1. HgMg2S3 (Fdd2): HSE06 hybrid DFT calculated min. direct gap 2.75 eV, calculated Eg (with SOC) 2.74 eV
2. GeO6TeTl2 (R3), Li at an interstitial site: the study of a defect in DD-RSH-CAM (with r2SCAN+rVV10's lattice and size correction) donor level below the CBM (DD-RSH-CAM) 1.08 eV, acceptor charge transition level (CTL) of the defect above EV in DD-RSH-CAM 2.89 eV, depth of the deepest CTL from the closest band edge (DD-RSH-CAM functional) 1.08 eV
3. Pd6Sc5Y (P4/mmm): r2SCAN meta-GGA magnetic moment per atom 0.00 Bohr magnetons per atom
4. Se4Ta2Ti (C2/m): r2SCAN+rVV10 modulus of elasticity in shear 57 GPa, Young's modulus (Y) 143 GPa
5. In2O5Zn2 (R3m): r2SCAN meta-GGA magnetic moment per atom 0.00 Bohr magnetons per atom
6. La2Zn2O5 (Pnma): r2SCAN meta-GGA modulus of elasticity in shear 43 GPa, Young's modulus (Y) 116 GPa
7. Rb2SnO2S (Cmcm), (010) surface, against: Si: band alignment (HSE06, as a correction to r2SCAN+rVV10) HSE06 conduction band offset relative to silicon 1.90 eV, HSE06 valence band offset Ev(Si) − Ev(material) 0.44 eV, HSE06 carrier barrier min(ΔEc, ΔEv) from Si 0.44 eV
8. S3SbSc (R3m): optB86b-vdW mean atomic volume 22.6 Å³/atom
9. Cs3P2I9 (P-3m1), (10-10) surface: r2SCAN+rVV10 surface formation energy 0.19 J/m²
10. Ba4MgAg3 (Pmm2), neutral Mg vacancy: r2SCAN meta-GGA total magnetic moment difference (cell with one vacancy minus perfect cell) 0.38 Bohr magnetons
11. Rb2Se4Te (C2/m), (110) surface plane: r2SCAN+rVV10 IP 3.81 eV
12. Ge3Te4 (R-3m), (10-17) surface plane: r2SCAN meta-GGA surface formation energy 0.15 J/m²
13. In31NiS32Te16 (Cm): r2SCAN+rVV10 bulk modulus K 20 GPa
14. AlCdSSb (Cc): r2SCAN+rVV10 (remark: no self-trapped carrier was found) EST (hole) 0.00 eV
15. Li3TaO4 (trilithium tantalate) (P2/c): HSE06 hybrid DFT calculated band-gap energy 6.20 eV; vs expt.: Li3TaO4 (alloy, Fm-3m): band gap 4.65 eV
16. MgCd3S4 (P-43m), As on S's site: the study of a defect (r2SCAN+rVV10, against HSE06's band edges) defect formation energy at mid-gap under the most favorable growth conditions 1.50 eV